When Mg₄N₂HF (space group Imma) is calculated with r2SCAN, the median optical transition energy E_med is 7.292 eV.
We ran MACE-MPA-0 (machine-learned potential) on a (110)-oriented Ag₃Cu₇ surface (space group P4mm) (3.9-Å-thick slab) and found that its E_surf is 1.09 J/m^2.
We ran HSE06 on Zn_Li (next to 3 Bi) in Li₂Ba₂SbBi (space group P6̄m2) (substitution level 1/8) and found that its calculated largest energy gap near the Fermi level is 0.606 eV and its calculated E_LUMO − E_HOMO is 0.000 eV.
We ran HSE06 on UNiGa₅ (space group P4/mmm) (remark: not the ground state) and found that its mean density of states in a window of roughly ±0.4 eV centred on E_F is 0.317 states/eV per atom, its spin polarisation near the Fermi level is -7.87 % and its maximum site-projected spin moment is 1.860 μ_B.
We ran SevenNet-l3i5 (machine-learned potential) on Mn₄Co₆SiGe (space group Amm2) and found that its Γ-point frequency of the computational cell's topmost phonon branch is 353.2 1/cm and its E_mix (ref. Mn₂Co₃Si and Mn₂Co₃Ge, both Cmmm) is 6.318 meV atom⁻¹.
When a (110)-oriented Co₈Si surface (space group I4/mmm) (15.6-Å-thick slab) is calculated with PBEsol, the calculated electronic band gap is 0.00 eV.
When a (110)-oriented ScAg₂Zn surface (space group Cmcm) (10.2-Å-thick slab) is calculated with SG4, the calculated electronic band gap is 0.00 eV.
When NaHg₅S₆ (space group P1) (distant dopant pair) is calculated with r2SCAN+rVV10, the calculated largest energy gap near the Fermi level is 1.431 eV and the calculated E_LUMO − E_HOMO is 0.000 eV.
When Pd_Ge in Ge₂As₂Te₅ (space group P3̄m1) (with 12.5% palladium) is calculated with LDA, the calculated E_LUMO − E_HOMO is 0.000 eV.
When K₂MnSe₂ (space group Ibam) is calculated with r2SCAN (remark: not the ground state), the lattice parameter along the a axis is 7.086 Å, the b is 13.24 Å and the lattice constant c is 6.525 Å. Measurements on it find a = 7.166, b = 13.193, c = 6.44 Å (diffraction, on the paper's own axes).
We ran HISS on a (100)-oriented LaPdAgSn₂ surface (space group P4/nmm) (4.6-Å-thick slab) (remark: doubtful: it includes the strain energy of another functional's geometry) and found that its E_surf is 1.02 J/m^2.
When a (100)-oriented YIrPtSi₂ surface (space group P4/nmm) (8.2-Å-thick slab) is calculated with PBEsol, the calculated electronic band gap is 0.00 eV.
We ran BEEF-vdW on Cd_In (site 1 of 3) in In₃Ga₂P₅ (space group Cm) (substitution level 1/9) and found that its ΔE_sub is 0.98 eV.
When Ir_Hg in hexagonal HgO (substitution level 1/12) is calculated with r2SCAN+rVV10, the total magnetic moment per cell is 1.042 μ_B.
We ran TM on Sn_Ga (4-fold site) in Y₂AgCu₄Ga₃ (space group C222) (substitution level 1/9) (remark: doubtful: it includes the strain energy of another functional's geometry) and found that its ΔE_sub is -0.25 eV.
We ran HSE06 on Sr2IrO4 (space group I4/mmm) and found that its calculated electronic band gap is 0.00 eV. Experimentally, Sr2IrO4 (I41/acd) has a band gap of 0.24 eV.